[r2SCAN+U] LiCrV3O5 (P21/m): density = 5.12 g/cm³, energy above competing phases = 45 meV/atom
[hybrid DFT (HSE06)] BaCaIrH5 (C2/m): theoretical least direct gap = 1.00 eV
[DFT (r2SCAN)] NaIn2AlF6 (Fm-3m): magnetic moment = 0.00 μB/atom
[DFT (r2SCAN)] MnS (P6_3/mmc): formation energy = -0.89 eV/atom [expt.: MnS (amorphous): formation enthalpy = -51.1 kcal/mol (298 K, precipitated)]
[DFT (r2SCAN)] Ca3MgCo2Ni6 (R3m): magnetic moment = 0.39 μB/atom
[hybrid DFT (HSE06)] Ca2RhNbO6 (P2_1/c): theoretical band gap = 2.69 eV
[DFT (r2SCAN)] BaTiF6 (P4_2/mcm): magnetic moment = 0.00 μB/atom
[DFT (r2SCAN)] BaPtIn2 (Cmcm): magnetic moment = 0.00 μB/atom
[DFT (PBE)] ScMnRh2 (Fm-3m): formation energy = -0.59 eV/atom
[DFT (r2SCAN)] Sr2MnAlO5 (Ima2): density = 4.77 g/cm³, cohesive energy = 5.68 eV/atom
[r2SCAN+rVV10] YBiO2Cl2 (P4mm): theoretical band gap = 3.32 eV
[DFT (r2SCAN)] Fe2(NH3)2S3 (R32): lead of the best altermagnetic order over the best other = 3.1 meV per magnetic atom, largest altermagnetic splitting = 0.07 eV
[r2SCAN+U] double perovskite Mn2FeReO6: density = 6.90 g/cm³, energy above competing phases = 58 meV/atom
[DFT (r2SCAN)] ZrTa2V6 (I4_1/amd): formation energy = -0.03 eV/atom
[hybrid DFT (HSE06)] Rh2MoO6 (P4_2/mnm): theoretical least direct gap = 0.75 eV
[DFT (PBE)] NaPt2B2 (Fddd): volume = 15.2 Å³/atom
[r2SCAN+U] Sr3MnAsF5 (P4/nmm): density = 4.58 g/cm³, energy above competing phases = -94 meV/atom
[DFT (r2SCAN)] NaB2F7 (C2): bulk modulus = 21 GPa
[DFT (r2SCAN)] W15Pd3In2 (P4/mmm): magnetic moment = 0.00 μB/atom
[HSE06+D3] Pd3TeO6 (P-3m1): volume = 13.5 Å³/atom
[DFT (PBE)] AgAuI4 (P2/c): magnetic moment = 0.00 μB/atom
[DFT (r2SCAN)] Cu2GeO4 (P4/nmm): density = 5.06 g/cm³, cohesive energy = 4.42 eV/atom
[r2SCAN+rVV10] HgNO3 (P2_1/c): volume = 14.4 Å³/atom [expt.: HgNO3 (P21): volume = 15.12 Å³/atom (diffraction)]
[DD-r2SCANH with spin-orbit coupling] RhNbO4 (I41md): excess of the least direct gap over the band gap by DD-r2SCANH = 0.02 eV
[r2SCAN+U] MnTiF6 (R-3): largest atomic moment = 4.26 μB, magnetisation = 0.00 T, lead of parallel spins over the best other order = -1 meV per magnetic atom
[r2SCAN+rVV10] K35F39 (P2/m), spin-unpolarized: shear modulus = 9.4 GPa, Young's modulus = 24.6 GPa
[DFT (r2SCAN)] FeSnS3 (Cc): largest atomic moment = 3.37 μB, magnetisation = 0.00 T, lead of parallel spins over the best other order = -123 meV per magnetic atom
[DFT (PBE)] CsVP2S7 (C2): largest atomic moment = 1.57 μB, magnetisation = 0.00 T, lead of parallel spins over the best other order = -7 meV per magnetic atom
[PBEsol against the same mixture] Co2IO6 (P312), compare: mixture: energy in PBEsol above the mixture of its competing phases = 121 meV per atom
[hybrid DFT (HSE06)] MnPd2F6 (R3): largest atomic moment = 4.24 μB, magnetisation = 0.43 T, lead of parallel spins over the best other order = 12 meV per magnetic atom
[DFT (r2SCAN)] Na2CuInF7 (Imma): volume = 13.4 Å³/atom
[r2SCAN+rVV10] BaMgHgP2 (P3m1): theoretical least direct gap = 0.33 eV